| crystal | space group | case | functional | remark | result | experiment |
|---|---|---|---|---|---|---|
| cubic ITl | Fm-3m | ε_biax = -0.5% in the (001) plane | LDA | - | ε∞ (isotropic average) 5.897 | unstrained ITl (Cmcm): electronic permittivity 7.7 (square of refractive index, labelled sodium D line) |
| PtZnSeTe | P4/mmm | +1.2% uniaxial strain along [110] | r2SCAN | - | mean density of states in a window of roughly ±0.2 eV centred on EF 0.284 states/eV per atom; mean Fermi velocity ⟨vF⟩ 11.02 10⁵ m/s; E_strain 1.623 meV per atom; uniaxial stress σ (positive in tension) 2.042 GPa | - |
| AlGaAs2 | P-4m2 | on the lattice of AlGaP2 | PBEsol | - | direction-averaged hole mass mh (harmonic mean) 0.195 m_e | - |
| orthorhombic F3N3Ru2Sr2 | Fmm2 | - | SCAN | - | calculated energy band gap 0.0 eV | - |
| monoclinic ordered In0.5GaAl0.5O3 | Cm | ε_biax = +0.5% in the (100) plane | PBE | - | E_strain 0.352 meV per atom; mean in-plane stress (negative in compression) 1.184 GPa | - |
| Al4PN2Sb | Pmm2 | - | PBEsol | - | mean atomic volume 16 Å³/atom | - |
| W2Hf2S7Se | Pm | - | PBE+D3(BJ) | - | E_form -1.1 eV/atom | - |
| monoclinic InO9P3 | Cc | ε_biax = +0.8% in the (001) plane | PBE | - | conduction-band effective mass 0.62 m_e | - |
| hcp Zn | P63/mmc | - | PBE+D3(BJ) | - | mean density of states in a window of roughly ±0.2 eV centred on EF 0.203 states/eV per atom; mean Fermi velocity ⟨vF⟩ 13.63 10⁵ m/s | - |
| orthorhombic Ba2O6PbTi | Amm2 | (100) in-plane biaxial strain of +3.6%, no out-of-plane cell relaxation | PBE | doubtful | conduction-band effective mass 1.02 m_e | - |
| Ag2InSn | P3m1 | +1% biaxial strain in the (0001) plane | SevenNet-0 (machine-learned potential) | - | mean atomic volume 23 Å³/atom | - |
| orthorhombic Mo2W | Fmmm | -2% uniaxial deformation along [001] | PET-OMat-S (machine-learned potential) | - | mean atomic volume 16 Å³/atom | - |
| rhombohedral AlGaO3 | R3c | -3% [0001] uniaxial strain, lateral dimensions fixed | PBEsol | - | calculated energy band gap 3.9 eV | AlGaO3 (alloy, R-3c): band gap 6.45 eV (film, XPS energy-loss onset) |
| monoclinic BiSb6 | C2/m | - | MACE-MPA-0 (machine-learned potential) | - | modulus of rigidity (Hill average) 13.70 GPa; Hill-averaged Young's modulus 35.97 GPa | - |
| triclinic B2IrMnP2 | P1 | external pressure of 6 GPa | PBEsol | doubtful: the cells may differ in a second way, such as a distortion that only some of them made, so their differences needn't come from the stated change | mean density of states in a window of roughly ±0.2 eV centred on EF 0.163 states/eV per atom | - |
| tetragonal ordered Zn0.5Cd0.5Te | P-4m2 | with the lattice vectors of ZnHgTe2 | PBEsol | - | mean nearest-neighbour (NN) spacing 2.686 Å; average Cd-site bond length (4 nearest neighbors) 2.793 Å | - |
| rhombohedral ordered Na0.5Li0.5Cl0.5I0.5 | R3m | external pressure of 2 GPa | HSE06@PBE | - | calculated energy band gap 4.2 eV | - |
| C49 TiSi2 | Cmcm | +1.5% shear strain between [100] and [010] | PET-MAD-S 1.6 (machine-learned potential) | - | E_strain 1.152 meV per atom; stress in shear 1.721 GPa | - |
| tetragonal ordered AlAs0.25Sb0.75 | I-42m | - | PET-OMAD-S (machine-learned potential) | without LO-TO splitting | highest Γ-point phonon frequency 343 1/cm | - |
| I2Mn | - | atomically thin sheet, uniaxial strain εxx = +1%, x ∥ shortest lattice vector | PBE | - | electron affinity 4.1 eV | - |
| tetragonal BiO6Sr2Ta | P4/mmm | - | MACE-MPA-0 (machine-learned potential) | - | mean atomic volume 16 Å³/atom | - |
| AlN | - | ε_biax = +1.6% in the (10-10) plane | CHGNet 0.3.0+D3(BJ) (machine-learned potential) | - | mean atomic volume 11 Å³/atom | unstrained AlN (P63mc): volume 10.43 Å³/atom (diffraction) |
| rhombohedral BiFeO3 | R3c | ε_biax = +3% in the (0001) plane | PBEsol | - | largest atomic spin magnetic moment 3.647 μB; mean in-plane stress (negative in compression) 8.534 GPa | unstrained BiFeO3 (perovskite, R3c): ordered moment 3.7 μB (for Fe, neutron diffraction) |
| cubic GaSnV6 | Pm-3 | spins antiparallel between neighbouring (111) planes | PBEsol | - | magnetization M 0.0 μB per atom | - |